{"formula": "YBO3", "sg": "Cmcm", "case": "temperature: 300", "xc": "Boltzmann equation in PET-MAD, on a structure that the potential relaxed and DFT didn't", "share of the lattice thermal conductivity that is tunnelling between modes at 300 K by the Boltzmann equation in a learned potential [%]": 5.00, "share of the heat-carrying phonons' scattering that is by four-phonon collisions at 300 K by the Boltzmann equation in a learned potential [%]": 4.0, "free path beyond which half of the heat is carried at 300 K by the Boltzmann equation in a learned potential [nm]": 40.4, "lattice thermal conductivity along a at 300 K by the Boltzmann equation in a learned potential [W/(m K)]": 5.79, "lattice thermal conductivity along b at 300 K by the Boltzmann equation in a learned potential [W/(m K)]": 6.52, "lattice thermal conductivity along c at 300 K by the Boltzmann equation in a learned potential [W/(m K)]": 7.38}
{"formula": "zinc-blende ZnO", "case": "temperature: 300", "xc": "Boltzmann equation in PET-MAD, on a structure that the potential relaxed and DFT didn't", "share of the lattice thermal conductivity that is tunnelling between modes at 300 K by the Boltzmann equation in a learned potential [%]": 1.48, "share of the heat-carrying phonons' scattering that is by four-phonon collisions at 300 K by the Boltzmann equation in a learned potential [%]": 15.2, "free path beyond which half of the heat is carried at 300 K by the Boltzmann equation in a learned potential [nm]": 144.3, "lattice thermal conductivity along a at 300 K by the Boltzmann equation in a learned potential [W/(m K)]": 64.95, "lattice thermal conductivity along b at 300 K by the Boltzmann equation in a learned potential [W/(m K)]": 64.95, "lattice thermal conductivity along c at 300 K by the Boltzmann equation in a learned potential [W/(m K)]": 64.95, "measured": "ZnO (P63mc): thermal conductivity 54 W/(m K) (single crystal, along c, 300 K); ZnO (wurtzite, P63mc): thermal conductivity 60 W/(m K) (in the basal plane)"}
{"formula": "Zn2GeTe4", "sg": "I-4", "case": "temperature: 300", "xc": "Boltzmann equation in PET-MAD, on a structure that the potential relaxed and DFT didn't", "share of the lattice thermal conductivity that is tunnelling between modes at 300 K by the Boltzmann equation in a learned potential [%]": 0.76, "share of the heat-carrying phonons' scattering that is by four-phonon collisions at 300 K by the Boltzmann equation in a learned potential [%]": 7.1, "free path beyond which half of the heat is carried at 300 K by the Boltzmann equation in a learned potential [nm]": 86.6, "lattice thermal conductivity along a at 300 K by the Boltzmann equation in a learned potential [W/(m K)]": 6.21, "lattice thermal conductivity along b at 300 K by the Boltzmann equation in a learned potential [W/(m K)]": 6.21, "lattice thermal conductivity along c at 300 K by the Boltzmann equation in a learned potential [W/(m K)]": 5.01}
{"formula": "LiZnVO4", "sg": "R-3", "case": "temperature: 300", "xc": "Boltzmann equation in PET-MAD, on a structure that the potential relaxed and DFT didn't", "share of the lattice thermal conductivity that is tunnelling between modes at 300 K by the Boltzmann equation in a learned potential [%]": 8.09, "share of the heat-carrying phonons' scattering that is by four-phonon collisions at 300 K by the Boltzmann equation in a learned potential [%]": 13.9, "free path beyond which half of the heat is carried at 300 K by the Boltzmann equation in a learned potential [nm]": 48.9, "lattice thermal conductivity along a at 300 K by the Boltzmann equation in a learned potential [W/(m K)]": 3.78, "lattice thermal conductivity along b at 300 K by the Boltzmann equation in a learned potential [W/(m K)]": 3.78, "lattice thermal conductivity along c at 300 K by the Boltzmann equation in a learned potential [W/(m K)]": 4.43}
{"formula": "HfPtSi", "sg": "F-43m", "case": "temperature: 300", "xc": "Boltzmann equation in PET-MAD, on a structure that the potential relaxed and DFT didn't", "share of the lattice thermal conductivity that is tunnelling between modes at 300 K by the Boltzmann equation in a learned potential [%]": 0.24, "share of the heat-carrying phonons' scattering that is by four-phonon collisions at 300 K by the Boltzmann equation in a learned potential [%]": 6.4, "free path beyond which half of the heat is carried at 300 K by the Boltzmann equation in a learned potential [nm]": 153.8, "lattice thermal conductivity along a at 300 K by the Boltzmann equation in a learned potential [W/(m K)]": 29.14, "lattice thermal conductivity along b at 300 K by the Boltzmann equation in a learned potential [W/(m K)]": 29.14, "lattice thermal conductivity along c at 300 K by the Boltzmann equation in a learned potential [W/(m K)]": 29.14}
{"formula": "KTaTe2", "sg": "P6_3/mmc", "case": "temperature: 300", "xc": "Boltzmann equation in PET-MAD, on a structure that the potential relaxed and DFT didn't", "share of the lattice thermal conductivity that is tunnelling between modes at 300 K by the Boltzmann equation in a learned potential [%]": 3.38, "share of the heat-carrying phonons' scattering that is by four-phonon collisions at 300 K by the Boltzmann equation in a learned potential [%]": 9.7, "free path beyond which half of the heat is carried at 300 K by the Boltzmann equation in a learned potential [nm]": 18.4, "lattice thermal conductivity along a at 300 K by the Boltzmann equation in a learned potential [W/(m K)]": 4.26, "lattice thermal conductivity along b at 300 K by the Boltzmann equation in a learned potential [W/(m K)]": 4.26, "lattice thermal conductivity along c at 300 K by the Boltzmann equation in a learned potential [W/(m K)]": 2.10}
{"formula": "BaCu6O4", "sg": "P21/c", "case": "temperature: 300", "xc": "Boltzmann equation in PET-MAD, on a structure that the potential relaxed and DFT didn't", "share of the lattice thermal conductivity that is tunnelling between modes at 300 K by the Boltzmann equation in a learned potential [%]": 39.42, "share of the heat-carrying phonons' scattering that is by four-phonon collisions at 300 K by the Boltzmann equation in a learned potential [%]": 12.4, "free path beyond which half of the heat is carried at 300 K by the Boltzmann equation in a learned potential [nm]": 8.8, "lattice thermal conductivity along a at 300 K by the Boltzmann equation in a learned potential [W/(m K)]": 0.75, "lattice thermal conductivity along b at 300 K by the Boltzmann equation in a learned potential [W/(m K)]": 0.92, "lattice thermal conductivity along c at 300 K by the Boltzmann equation in a learned potential [W/(m K)]": 0.80}
{"formula": "BaZn2P2", "sg": "P-3m1", "case": "temperature: 300", "xc": "Boltzmann equation in PET-MAD, on a structure that the potential relaxed and DFT didn't", "share of the lattice thermal conductivity that is tunnelling between modes at 300 K by the Boltzmann equation in a learned potential [%]": 1.51, "share of the heat-carrying phonons' scattering that is by four-phonon collisions at 300 K by the Boltzmann equation in a learned potential [%]": 10.4, "free path beyond which half of the heat is carried at 300 K by the Boltzmann equation in a learned potential [nm]": 40.9, "lattice thermal conductivity along a at 300 K by the Boltzmann equation in a learned potential [W/(m K)]": 6.75, "lattice thermal conductivity along b at 300 K by the Boltzmann equation in a learned potential [W/(m K)]": 6.75, "lattice thermal conductivity along c at 300 K by the Boltzmann equation in a learned potential [W/(m K)]": 6.75}
{"formula": "Mg4NiO5", "sg": "I4/mmm", "case": "temperature: 300", "xc": "Boltzmann equation in PET-OMat, on a structure that the potential relaxed and DFT didn't", "share of the lattice thermal conductivity that is tunnelling between modes at 300 K by the Boltzmann equation in a learned potential [%]": 3.39, "share of the heat-carrying phonons' scattering that is by four-phonon collisions at 300 K by the Boltzmann equation in a learned potential [%]": 7.4, "free path beyond which half of the heat is carried at 300 K by the Boltzmann equation in a learned potential [nm]": 34.6, "lattice thermal conductivity along a at 300 K by the Boltzmann equation in a learned potential [W/(m K)]": 24.22, "lattice thermal conductivity along b at 300 K by the Boltzmann equation in a learned potential [W/(m K)]": 24.22, "lattice thermal conductivity along c at 300 K by the Boltzmann equation in a learned potential [W/(m K)]": 15.42}
{"formula": "Ag2MgSnTe4", "sg": "I-4", "case": "temperature: 300", "xc": "Boltzmann equation in PET-MAD, on a structure that the potential relaxed and DFT didn't", "share of the lattice thermal conductivity that is tunnelling between modes at 300 K by the Boltzmann equation in a learned potential [%]": 5.28, "share of the heat-carrying phonons' scattering that is by four-phonon collisions at 300 K by the Boltzmann equation in a learned potential [%]": 25.2, "free path beyond which half of the heat is carried at 300 K by the Boltzmann equation in a learned potential [nm]": 76.2, "lattice thermal conductivity along a at 300 K by the Boltzmann equation in a learned potential [W/(m K)]": 1.35, "lattice thermal conductivity along b at 300 K by the Boltzmann equation in a learned potential [W/(m K)]": 1.35, "lattice thermal conductivity along c at 300 K by the Boltzmann equation in a learned potential [W/(m K)]": 1.29}
{"formula": "CsGdO2", "sg": "P6_3/mmc", "case": "temperature: 300", "xc": "Boltzmann equation in PET-OMat, on a structure that the potential relaxed and DFT didn't", "share of the lattice thermal conductivity that is tunnelling between modes at 300 K by the Boltzmann equation in a learned potential [%]": 5.13, "share of the heat-carrying phonons' scattering that is by four-phonon collisions at 300 K by the Boltzmann equation in a learned potential [%]": 12.9, "free path beyond which half of the heat is carried at 300 K by the Boltzmann equation in a learned potential [nm]": 14.4, "lattice thermal conductivity along a at 300 K by the Boltzmann equation in a learned potential [W/(m K)]": 4.46, "lattice thermal conductivity along b at 300 K by the Boltzmann equation in a learned potential [W/(m K)]": 4.46, "lattice thermal conductivity along c at 300 K by the Boltzmann equation in a learned potential [W/(m K)]": 2.59}
{"formula": "Cu3GaAl2O6", "sg": "R-3c", "case": "temperature: 300", "xc": "Boltzmann equation in PET-MAD, on a structure that the potential relaxed and DFT didn't", "share of the lattice thermal conductivity that is tunnelling between modes at 300 K by the Boltzmann equation in a learned potential [%]": 2.17, "share of the heat-carrying phonons' scattering that is by four-phonon collisions at 300 K by the Boltzmann equation in a learned potential [%]": 9.1, "free path beyond which half of the heat is carried at 300 K by the Boltzmann equation in a learned potential [nm]": 141.9, "lattice thermal conductivity along a at 300 K by the Boltzmann equation in a learned potential [W/(m K)]": 21.08, "lattice thermal conductivity along b at 300 K by the Boltzmann equation in a learned potential [W/(m K)]": 21.08, "lattice thermal conductivity along c at 300 K by the Boltzmann equation in a learned potential [W/(m K)]": 26.62}
{"formula": "LaCdPO", "sg": "R-3m", "case": "temperature: 300", "xc": "Boltzmann equation in PET-MAD, on a structure that the potential relaxed and DFT didn't", "share of the lattice thermal conductivity that is tunnelling between modes at 300 K by the Boltzmann equation in a learned potential [%]": 3.38, "share of the heat-carrying phonons' scattering that is by four-phonon collisions at 300 K by the Boltzmann equation in a learned potential [%]": 10.5, "free path beyond which half of the heat is carried at 300 K by the Boltzmann equation in a learned potential [nm]": 35.9, "lattice thermal conductivity along a at 300 K by the Boltzmann equation in a learned potential [W/(m K)]": 4.85, "lattice thermal conductivity along b at 300 K by the Boltzmann equation in a learned potential [W/(m K)]": 4.85, "lattice thermal conductivity along c at 300 K by the Boltzmann equation in a learned potential [W/(m K)]": 2.92}
{"formula": "CaMg5Pb3", "sg": "Imm2", "case": "temperature: 300", "xc": "Boltzmann equation in PET-MAD, on a structure that the potential relaxed and DFT didn't", "share of the lattice thermal conductivity that is tunnelling between modes at 300 K by the Boltzmann equation in a learned potential [%]": 6.95, "share of the heat-carrying phonons' scattering that is by four-phonon collisions at 300 K by the Boltzmann equation in a learned potential [%]": 8.7, "free path beyond which half of the heat is carried at 300 K by the Boltzmann equation in a learned potential [nm]": 38.6, "lattice thermal conductivity along a at 300 K by the Boltzmann equation in a learned potential [W/(m K)]": 3.03, "lattice thermal conductivity along b at 300 K by the Boltzmann equation in a learned potential [W/(m K)]": 2.01, "lattice thermal conductivity along c at 300 K by the Boltzmann equation in a learned potential [W/(m K)]": 2.41}
{"formula": "CdZn3S4", "sg": "P-43m", "case": "temperature: 300", "xc": "Boltzmann equation in PET-MAD, on a structure that the potential relaxed and DFT didn't", "share of the lattice thermal conductivity that is tunnelling between modes at 300 K by the Boltzmann equation in a learned potential [%]": 2.00, "share of the heat-carrying phonons' scattering that is by four-phonon collisions at 300 K by the Boltzmann equation in a learned potential [%]": 19.0, "free path beyond which half of the heat is carried at 300 K by the Boltzmann equation in a learned potential [nm]": 202.3, "lattice thermal conductivity along a at 300 K by the Boltzmann equation in a learned potential [W/(m K)]": 14.10, "lattice thermal conductivity along b at 300 K by the Boltzmann equation in a learned potential [W/(m K)]": 14.10, "lattice thermal conductivity along c at 300 K by the Boltzmann equation in a learned potential [W/(m K)]": 14.10}
{"formula": "Mg3Sb2", "sg": "P4_2/nmc", "case": "temperature: 300", "xc": "Boltzmann equation in PET-MAD, on a structure that the potential relaxed and DFT didn't", "share of the lattice thermal conductivity that is tunnelling between modes at 300 K by the Boltzmann equation in a learned potential [%]": 2.85, "share of the heat-carrying phonons' scattering that is by four-phonon collisions at 300 K by the Boltzmann equation in a learned potential [%]": 10.4, "free path beyond which half of the heat is carried at 300 K by the Boltzmann equation in a learned potential [nm]": 59.0, "lattice thermal conductivity along a at 300 K by the Boltzmann equation in a learned potential [W/(m K)]": 5.27, "lattice thermal conductivity along b at 300 K by the Boltzmann equation in a learned potential [W/(m K)]": 5.27, "lattice thermal conductivity along c at 300 K by the Boltzmann equation in a learned potential [W/(m K)]": 2.99, "measured": "Mg3Sb2 (P-3m1): thermal conductivity 1.55 W/(m K) (single crystal, in the basal plane, steady state below 300 K), thermal conductivity 2.08 W/(m K) (295 K)"}